lacunar spinel GeV$_{4}$S$_{8}$ / DFT-r2SCAN / hydrostatic pressure coefficient of the energy gap: -17.4 meV/GPa / calculated hydrostatic deformation potential of the gap (dE_g/dlnV): 1.10 eV / calculated logarithmic volume derivative of the minimum direct bandgap: 1.01 eV / logarithmic derivative of the magnetic moment with respect to volume: 1.29 / bulk modulus: 63.6 GPa [experiment: bulk modulus = 105 GPa (give or take 4, at room temperature, by x-ray diffraction under pressure, on a powder)]
CrTaO$_{4}$ (space group P2$_{1}$/c) / r2SCAN+U / hydrostatic pressure coefficient of the energy gap: -16.5 meV/GPa / calculated hydrostatic deformation potential of the gap (dE_g/dlnV): 3.81 eV / calculated logarithmic volume derivative of the minimum direct bandgap: 3.78 eV / logarithmic derivative of the magnetic moment with respect to volume: 0.24 / bulk modulus: 230 GPa [experiment: CrTaO4 (alloy, P42/mnm): bulk modulus = 181 GPa]
Sr2InNbO6 (space group C2/m) / DFT-r2SCAN / hydrostatic pressure coefficient of the energy gap: 36.2 meV/GPa / calculated hydrostatic deformation potential of the gap (dE_g/dlnV): -5.74 eV / calculated logarithmic volume derivative of the minimum direct bandgap: -5.74 eV / bulk modulus: 158 GPa
Cs$_{2}$MnV$_{2}$O$_{6}$Br$_{2}$ (space group Cmm2) / r2SCAN+U / hydrostatic pressure coefficient of the energy gap: -127 meV/GPa / calculated hydrostatic deformation potential of the gap (dE_g/dlnV): 2.30 eV / calculated logarithmic volume derivative of the minimum direct bandgap: 2.18 eV / logarithmic derivative of the magnetic moment with respect to volume: 0.11 / bulk modulus: 18.1 GPa
Ba$_{2}$ZnHfTe$_{5}$ (space group Cmc2$_{1}$) / r2SCAN+rVV10 / hydrostatic pressure coefficient of the energy gap: -61.6 meV/GPa / calculated hydrostatic deformation potential of the gap (dE_g/dlnV): 2.09 eV / calculated logarithmic volume derivative of the minimum direct bandgap: 1.86 eV / bulk modulus: 34.0 GPa
BaHf$_{4}$N$_{6}$ (space group Cmcm) / DFT-r2SCAN / hydrostatic pressure coefficient of the energy gap: -16.0 meV/GPa / calculated hydrostatic deformation potential of the gap (dE_g/dlnV): 3.07 eV / calculated logarithmic volume derivative of the minimum direct bandgap: 3.07 eV / bulk modulus: 192 GPa
Ca2Ag3AsO6 (space group C2/m) / DFT-r2SCAN / hydrostatic pressure coefficient of the energy gap: 20.5 meV/GPa / calculated hydrostatic deformation potential of the gap (dE_g/dlnV): -2.08 eV / calculated logarithmic volume derivative of the minimum direct bandgap: -1.61 eV / bulk modulus: 101 GPa
MnGe2O6 (space group P42/mnm) / r2SCAN+U / hydrostatic pressure coefficient of the energy gap: 32.6 meV/GPa / calculated hydrostatic deformation potential of the gap (dE_g/dlnV): -8.04 eV / calculated logarithmic volume derivative of the minimum direct bandgap: -8.04 eV / logarithmic derivative of the magnetic moment with respect to volume: 0.46 / bulk modulus: 247 GPa
Ca$_{2}$InAlO$_{5}$ (space group Cmc2$_{1}$) / DFT-r2SCAN / hydrostatic pressure coefficient of the energy gap: 69.2 meV/GPa / calculated hydrostatic deformation potential of the gap (dE_g/dlnV): -5.91 eV / calculated logarithmic volume derivative of the minimum direct bandgap: -6.55 eV / bulk modulus: 85.5 GPa
BaNiCr2O8 (space group R-3) / r2SCAN+U / hydrostatic pressure coefficient of the energy gap: -18.6 meV/GPa / calculated hydrostatic deformation potential of the gap (dE_g/dlnV): 1.01 eV / calculated logarithmic volume derivative of the minimum direct bandgap: 0.94 eV / logarithmic derivative of the magnetic moment with respect to volume: -0.01 / bulk modulus: 54.0 GPa
NaYb(CO$_{3}$)F$_{2}$ (space group Pnma) / DFT-r2SCAN / hydrostatic pressure coefficient of the energy gap: 21.3 meV/GPa / calculated hydrostatic deformation potential of the gap (dE_g/dlnV): -1.61 eV / calculated logarithmic volume derivative of the minimum direct bandgap: -1.27 eV / logarithmic derivative of the magnetic moment with respect to volume: 0.03 / bulk modulus: 75.5 GPa
hexagonal tungsten bronze-type AlF$_{3}$ / DFT-r2SCAN / hydrostatic pressure coefficient of the energy gap: 125 meV/GPa / calculated hydrostatic deformation potential of the gap (dE_g/dlnV): -6.02 eV / calculated logarithmic volume derivative of the minimum direct bandgap: -6.02 eV / bulk modulus: 48.2 GPa [experiment: AlF3 (R-3c): bulk modulus = 53.06 GPa (powder, 295 K, diamond-anvil X-ray diffraction)]
BaBe2(BO3)F3 (space group P63) / DFT-r2SCAN / hydrostatic pressure coefficient of the energy gap: 83.3 meV/GPa / calculated hydrostatic deformation potential of the gap (dE_g/dlnV): -4.59 eV / calculated logarithmic volume derivative of the minimum direct bandgap: -4.59 eV / bulk modulus: 55.1 GPa
Rb$_{5}$Tl$_{3}$O (space group Cmcm) / DFT-r2SCAN / hydrostatic pressure coefficient of the energy gap: 77.3 meV/GPa / calculated hydrostatic deformation potential of the gap (dE_g/dlnV): -0.79 eV / calculated logarithmic volume derivative of the minimum direct bandgap: -1.12 eV / bulk modulus: 10.3 GPa
hexagonal Rb$_{3}$Bi (space group P6$_{3}$/mmc) / r2SCAN+rVV10 / hydrostatic pressure coefficient of the energy gap: 72.6 meV/GPa / calculated hydrostatic deformation potential of the gap (dE_g/dlnV): -0.79 eV / calculated logarithmic volume derivative of the minimum direct bandgap: -1.15 eV / bulk modulus: 10.8 GPa
Ba$_{2}$CaTe$_{3}$ (space group P$\bar{3}$m1) / r2SCAN+rVV10 / hydrostatic pressure coefficient of the energy gap: -65.5 meV/GPa / calculated hydrostatic deformation potential of the gap (dE_g/dlnV): 2.30 eV / calculated logarithmic volume derivative of the minimum direct bandgap: 1.91 eV / bulk modulus: 35.0 GPa
C$_{18}$H$_{20}$N$_{2}$NiO$_{4}$ (space group P$\bar{1}$) / r2SCAN+rVV10 / hydrostatic pressure coefficient of the energy gap: -12.4 meV/GPa / calculated hydrostatic deformation potential of the gap (dE_g/dlnV): 0.17 eV / calculated logarithmic volume derivative of the minimum direct bandgap: 0.12 eV / bulk modulus: 13.6 GPa
ordered Ba$_{0.8}$Sr$_{0.2}$Te (space group I4/mmm) / r2SCAN+rVV10 / hydrostatic pressure coefficient of the energy gap: -63.2 meV/GPa / calculated hydrostatic deformation potential of the gap (dE_g/dlnV): 2.09 eV / calculated logarithmic volume derivative of the minimum direct bandgap: 2.02 eV / bulk modulus: 33.0 GPa
SrLa$_{2}$Cu$_{2}$O$_{6}$ (space group I4/mmm) / DFT-r2SCAN / hydrostatic pressure coefficient of the energy gap: 0.6 meV/GPa / calculated hydrostatic deformation potential of the gap (dE_g/dlnV): -0.09 eV / calculated logarithmic volume derivative of the minimum direct bandgap: -1.18 eV / logarithmic derivative of the magnetic moment with respect to volume: 0.34 / bulk modulus: 141 GPa
C10H4N2S6 (space group P-1) / r2SCAN+rVV10 / hydrostatic pressure coefficient of the energy gap: -64.0 meV/GPa / calculated hydrostatic deformation potential of the gap (dE_g/dlnV): 0.83 eV / calculated logarithmic volume derivative of the minimum direct bandgap: 0.49 eV / bulk modulus: 12.9 GPa
Cu$_{2}$MnO$_{5}$ (space group P$\bar{1}$) / r2SCAN+U / hydrostatic pressure coefficient of the energy gap: 6.8 meV/GPa / calculated hydrostatic deformation potential of the gap (dE_g/dlnV): -0.40 eV / calculated logarithmic volume derivative of the minimum direct bandgap: -1.32 eV / logarithmic derivative of the magnetic moment with respect to volume: -0.13 / bulk modulus: 58.2 GPa
Tl$_{2}$SnF$_{6}$ (space group P$\bar{3}$m1) / DFT-r2SCAN / hydrostatic pressure coefficient of the energy gap: -95.3 meV/GPa / calculated hydrostatic deformation potential of the gap (dE_g/dlnV): 3.13 eV / calculated logarithmic volume derivative of the minimum direct bandgap: 2.81 eV / bulk modulus: 32.8 GPa
Ca2MnF6 (space group P42/mnm) / r2SCAN+U / hydrostatic pressure coefficient of the energy gap: -27.0 meV/GPa / calculated hydrostatic deformation potential of the gap (dE_g/dlnV): 2.10 eV / logarithmic derivative of the magnetic moment with respect to volume: 0.00 / bulk modulus: 77.7 GPa
BaCa$_{2}$As$_{2}$ (space group P$\bar{3}$m1) / r2SCAN+rVV10 / hydrostatic pressure coefficient of the energy gap: -17.7 meV/GPa / calculated hydrostatic deformation potential of the gap (dE_g/dlnV): 0.70 eV / calculated logarithmic volume derivative of the minimum direct bandgap: 0.87 eV / bulk modulus: 39.6 GPa